Task: estimate the DFT-HSE06 result for SnLi2SiS4 (space group I-42m, tetragonal).
Answer: computed band gap 2.53 eV

Task: estimate the r²SCAN+U result for MoFeMn2O6 (space group P1, triclinic).
Answer: largest atomic moment 4.12 μB, magnetisation 0.00 T and lead of parallel spins over the best other order -27 meV per magnetic atom
Measurements on MoFeMn2O6 (R3) find an ordered moment of 3.8 μB (for Mn, 10 K, powder neutron diffraction).

Q: What does r²SCAN+rVV10 give for Cs2OsONI5 (space group I4mm)?
A: The net moment is 0.00 μB/atom.

Q: What does PBEsol with the coupling to phonons give for Tc4Mo3Zr (space group Im-3m, cubic)?
A: The Sommerfeld coefficient γ is 30.75 mJ/(mol K²).

Q: What does DFT-r2SCAN give for MoHf2Li10N8 (space group C2/m, monoclinic)?
A: The net moment is 0.00 μB/atom.

Task: estimate the DFT-r2SCAN result for Al2Ba3Ge2 (space group Immm, orthorhombic).
Answer: volume 32.1 Å³/atom

Q: What does DFT-HSE06 give for orthorhombic Ca2Si?
A: The energy of formation is -0.48 eV/atom.
Experiment gives Ca2Si (Pnma) a formation enthalpy of -168 kJ/mol (powder, 298 K, Knudsen effusion mass spectrometry and microbalance).

Q: What does DFT-r2SCAN give for ScMgP8 (space group P-1)?
A: The volume is 19.6 Å³/atom.

Task: estimate the r²SCAN+D4 result for GaPBr4Cl4 (space group I-4).
Answer: energy of formation -0.86 eV/atom

Q: What does DFT-r2SCAN give for D022 Pd3Nb?
A: The volume is 15.3 Å³/atom.
When it is measured, the volume is 14.90 Å³/atom (diffraction).

Q: What does PBEsol, for the best-conducting or the mean polarisation give for SnIn4 (space group P3m1, trigonal) (wavelength: 633, thickness: 10)?
A: The energy of the lowest plasmon for the best-conducting or the mean polarisation is 11.27 eV.

Task: estimate the DFT-r2SCAN result for KH3F4 (space group R-3c, rhombohedral).
Answer: energy of formation -2.08 eV/atom
Experimentally, KH3F4 (R-3c) has a formation enthalpy of -1577 kJ/mol (298.15 K, National Bureau of Standards evaluated thermochemical data).